optB86b-vdW gives CsHoZnTe3 (Cmcm, orthorhombic) a lattice parameter a of 4.364 Å, a b-axis length of 16.694 Å and a c lattice constant of 11.552 Å. Experimentally, CsHoZnTe3 (Cmcm) has a = 4.376, b = 16.721, c = 11.582 Å (153 K, diffraction, on the paper's own axes).
B3LYP gives Tl2TeBr6 (P4/mnc, tetragonal) a lattice parameter a of 7.847 Å and a c lattice constant of 11.447 Å. When it is measured, a = 7.468, c = 10.682 Å (diffraction).
GGA-PBE predicts that Tl3CuNb2Se12 (P21/c, monoclinic) (remark: it relaxed far from the starting structure) has a lattice parameter a of 9.931 Å, a b-axis length of 13.934 Å, a c lattice constant of 17.366 Å and a β of 119.03 degrees.
r²SCAN gives orthorhombic BeSiN2 a lattice parameter a of 4.971 Å, a b-axis length of 5.741 Å and a c lattice constant of 4.673 Å. As measured, it has a = 4.977, b = 5.747, c = 4.674 Å (diffraction, on the paper's own axes).
LDA gives β-Ge3N4 a lattice parameter a of 7.992 Å and a c lattice constant of 3.059 Å. When Ge3N4 (P63/m) is measured, a = 8.032, c = 3.078 Å (β).
PBE0 predicts that LiLuF4 (I41/a, tetragonal) has a lattice parameter a of 5.133 Å and a c lattice constant of 10.580 Å. Experiment gives LiLuF4 (I41/a) a = 5.123, c = 10.52 Å (single crystal).
GGA-PBE gives CeSi (Pnma, orthorhombic) a lattice parameter a of 8.182 Å, a b-axis length of 3.893 Å and a c lattice constant of 5.858 Å. In experiments on CeSi (Pnma), a = 8.3, b = 3.955, c = 5.952 Å (diffraction, on the paper's own axes).
revTPSS gives α-MnMoO4 a lattice parameter a of 10.498 Å, a b-axis length of 9.474 Å, a c lattice constant of 7.172 Å and a β of 107.16 degrees. Measurements on MnMoO4 (C2/m) find a = 10.469, b = 9.516, c = 7.143 Å (single crystal, single-crystal X-ray diffraction, on the paper's own axes).
AM05 gives alpha-InCl (P213, cubic) a lattice parameter a of 12.275 Å. Experiment gives InCl (P213) a = 12.368 Å (cubic).
PBE0 gives In4Te3 (Pnnm, orthorhombic) a lattice parameter a of 12.938 Å, a b-axis length of 16.241 Å and a c lattice constant of 4.432 Å. In the lab, In4Te3 (Pnnm) shows a = 12.756, b = 15.63, c = 4.441 Å (diffraction, on the paper's own axes).
rVV10 predicts that pyrite-type MnS2 has a lattice parameter a of 5.591 Å. In experiments on it, a = 6.089 Å (pyrite, 55 K, high-resolution synchrotron powder XRD).
LDA gives K2Mg(CO3)2 (R-3m, rhombohedral) a lattice parameter a of 5.085 Å and a c lattice constant of 16.564 Å. In experiments on it, a = 5.155, c = 17.31 Å (298 K, synchrotron powder XRD).
r2SCAN-L predicts that Cu3SbSe4 (I-42m, tetragonal) has a lattice parameter a of 5.697 Å and a c lattice constant of 11.357 Å. When it is measured, a = 5.654 Å.
r²SCAN predicts that A15 Zr3Au has a lattice parameter a of 5.507 Å. Measurements on it find a = 5.482 Å (A15).
MS2 predicts that K2Ca(CO3)2 (R-3m, rhombohedral) has a lattice parameter a of 5.379 Å and a c lattice constant of 18.162 Å. In the lab, K2Ca(CO3)2 (R-3m) shows a = 5.387, c = 18.16 Å (diffraction).
LAK gives GaMo4S8 (F-43m) a lattice parameter a of 9.941 Å. Experimentally, GaMo4S8 (F-43m) has a = 9.73 Å (single crystal, X-ray diffraction).
HSE predicts that NaGe3P3 (Pmc21) has a lattice parameter a of 3.625 Å, a b-axis length of 8.460 Å and a c lattice constant of 10.445 Å. As measured, NaGe3P3 (Pmc21) has a = 3.628, b = 8.407, c = 10.332 Å (93 K, diffraction, on the paper's own axes).
BLYP gives monoclinic Li2ZrO3 (C2/c) a lattice parameter a of 5.637 Å, a b-axis length of 9.081 Å, a c lattice constant of 5.593 Å and a β of 114.97 degrees. Experimentally, Li2ZrO3 (C2/c) has a = 5.427, b = 9.031, c = 5.423 Å (powder X-ray diffraction, on the paper's own axes).
r2SCAN0 predicts that ferruccite (NaBF4) has a lattice parameter a of 6.742 Å, a b-axis length of 6.069 Å and a c lattice constant of 6.727 Å. When it is measured, a = 6.842, b = 6.272, c = 6.795 Å (293 K, synchrotron powder XRD, on the paper's own axes).
r2SCAN+D3 gives AlI3 (P21/c, monoclinic) a lattice parameter a of 9.632 Å, a b-axis length of 6.107 Å, a c lattice constant of 11.977 Å and a β of 107.98 degrees.
GGA-PBEsol predicts that Pb3Bi(PO4)3 (Cc) has a lattice parameter a of 10.403 Å, a b-axis length of 14.686 Å, a c lattice constant of 8.998 Å and a β of 125.25 degrees.
GGA-PBE gives zincblende CuCl a lattice parameter a of 5.429 Å. Experiment gives CuCl (F-43m) a = 5.41 Å (cF8).
r2SCANh predicts that YbAs (Fm-3m, cubic) has a lattice parameter a of 5.800 Å. In experiments on it, a = 5.698 Å (NaCl type).
PBE0 gives LuN (Fm-3m) a lattice parameter a of 4.758 Å. When it is measured, a = 4.766 Å (rock-salt).
LAK gives double hexagonal close-packed La a lattice parameter a of 3.917 Å and a c lattice constant of 12.924 Å. Experiment gives it a = 3.772 Å (double hexagonal close-packed (alpha)).
PBE+D3 gives Heusler Ru2TiSn a lattice parameter a of 6.229 Å.
MS2 predicts that tetragonal KHF2 has a lattice parameter a of 5.635 Å and a c lattice constant of 6.782 Å. As measured, it has a = 5.668, c = 6.801 Å (X-ray diffraction).
r²SCAN predicts that Ca2Ta2O7 (C2) has a lattice parameter a of 12.717 Å, a b-axis length of 7.377 Å, a c lattice constant of 42.514 Å and a β of 95.70 degrees.
HSEsol predicts that inverse spinel Fe2TiO4 (Imma, orthorhombic) has a lattice parameter a of 5.805 Å, a b-axis length of 5.904 Å and a c lattice constant of 8.788 Å.
MS2 predicts that NaInSe2 (R-3m, rhombohedral) has a lattice parameter a of 3.977 Å and a c lattice constant of 20.862 Å. In experiments on it, a = 3.972, c = 20.89 Å (CsCl2I type).
AM05 predicts that zincblende GaP has a lattice parameter a of 5.448 Å. Measurements on it find a = 5.44 Å (zincblende, 298 K).
HSE06+D3 gives LiBH4 (Pnma) a lattice parameter a of 6.794 Å, a b-axis length of 4.262 Å and a c lattice constant of 6.505 Å.